Computed values

Calculations on NaCrSnS$_{4}$ (Pm, No. 6) with r2SCAN shifted to the HSE06 gap yield a static index of refraction (electronic only) of 2.49, an ε$_{∞}$ of 6.19, a RI at 589 nm of 2.71, a long-wavelength refractive-index anisotropy of 0.306, a refractive-index anisotropy at 589 nm of 0.436 and a direct absorption onset at α = 1 μm⁻¹ of 2.73 eV. Calculations on Pu2C3-type Yb$_{2}$C$_{3}$ with DFT-r2SCAN yield a DOS at the Fermi level (SOC included) of 0.76 per eV per atom. Calculations on PtAl$_{4}$B (I4$_{1}$/amd, No. 141) with DFT-r2SCAN yield a reflectance trough wavelength of 660 nm and a reflectivity at the bottom of the spectral dip of 37 %. With DFT-r2SCAN, we obtain for Ni₄NdSi (Cmmm, orthorhombic) an ε$_{2}$^inter(0.5 eV) of 93, an ε$_{2}$^inter(0.75 eV) of 63, an ε$_{2}$^inter(1 eV) of 46, an ε$_{2}$^inter(1.25 eV) of 36, an ε$_{2}$^inter(1.5 eV) of 27 and an ε$_{2}$^inter(2 eV) of 17. Experimentally, Sb2O3 (Fd-3m) has a volume of 17.10 Å³/atom (diffraction). Calculations on antimony sesquioxide (Sb$_{2}$O$_{3}$) (C2/m, No. 12) with r2SCAN+rVV10 yield a cell volume per atom of 17.9 Å3/atom. Calculations on TiGeTe6 (C2/m) with r2SCAN+rVV10 shifted to the HSE06 gap yield a computed absorption onset relative to the band gap of 0.25 eV, a direct absorption onset at α = 10 μm⁻¹ of 1.02 eV, a coefficient of direct absorption for 589 nm light of 55 per μm and a η$_{max}$ of an ideal 0.5 μm thick solar cell (direct transitions only) of 14.7 %. With r2SCAN+U+rVV10, we obtain for nickel(III) chloride (NiCl$_{3}$) (P312, No. 149) an energy above hull (E$_{hull}$) of 140 meV atom⁻¹ and a density of 3.26 g/cm^3. Calculations on Sc4GeSbSe2 (P2/m) with DFT-r2SCAN yield a cell volume per atom of 21.9 Å3/atom. Calculations on La2Pt6SnSi (Pmmn) with DFT-r2SCAN yield a principal EFG component V$_{zz}$ at the Si site of -2.01 ×10²¹ V/m² and a η$_{Q}$(Si) of 0.32. With DFT-HSE06, we obtain for FeNb$_{3}$Se$_{8}$S$_{2}$ (Pm, No. 6) a computed energy gap of 0.00 eV. With DFT-r2SCAN, we obtain for ordered AgSn$_{0.5}$Si$_{0.5}$S$_{2}$ (Pmn2$_{1}$, No. 31) a compression modulus of 45 GPa. Calculations on ScNi2Al (P63/mmc) with DFT-r2SCAN yield a bulk resistivity times mean free path along the axis where the product is largest of 14.6 ×10⁻¹⁶ Ω m².